Calculated properties

## face-centered cubic Ir
r2SCAN+rVV10 results
DOS within ~0.4 eV of EF: 0.910 states/eV per atom
intraband plasma frequency ωp (isotropic average): 10.72 eV
direction-averaged resistivity scaling figure of merit (ρ0λ): 3.747 10⁻¹⁶ Ω m²
experiment: Ir (Fm-3m): product of resistivity and mean free path 3.8 10⁻¹⁶ Ω m² (film, 295 K, by Fuchs' model, Fuchs-Sondheimer fit of resistivity against thickness)

## NaAlSi (P4/nmm), under +0.75% of biaxial strain in the (001) plane
MS2 results
DOS within ~0.4 eV of EF: 0.111 states/eV per atom

## TaWTe₄ (P-6m2), bromine incorporated on the tellurium sublattice (next to 3 W), doped with 6.25% bromine and biaxially strained by -3% in the (0001) plane
revPBE results
remark: doubtful: the cells may differ in a second way, such as a distortion that only some of them made, so their differences needn't come from the stated change
DOS within ~0.4 eV of EF: 0.506 states/eV per atom

## ordered Bi₂Se₀.₅S₀.₅ (P-3m1)
PBE+D3(BJ) results
DOS within ~0.4 eV of EF: 0.422 states/eV per atom

## Sr₂TiTaO₆ (P4/mmm)
DFT (r2SCAN) results
DOS within ~0.4 eV of EF: 0.211 states/eV per atom

## Sr₂TiFeO₆ (Fm-3m), barium incorporated on the strontium sublattice, 1 out of 8
DFT (r2SCAN) results
DOS within ~0.4 eV of EF: 0.159 states/eV per atom
spin polarization near the Fermi level: 91.74 %
total magnetic moment per cell: 16 μ_B
maximum site-projected spin moment: 3.265 μ_B

## PdAu₂Ag₂Sb (P-4m2), cadmium incorporated on the silver sublattice (next to 4 Au and 4 Pd), doped with 25% cadmium
DFT (PBEsol) results
DOS within ~0.4 eV of EF: 0.424 states/eV per atom

## NbSiC₂ (P3m1), zirconium incorporated on the niobium sublattice (site 3 of 3), 1 out of 9
rev-vdW-DF2 results
DOS within ~0.4 eV of EF: 0.347 states/eV per atom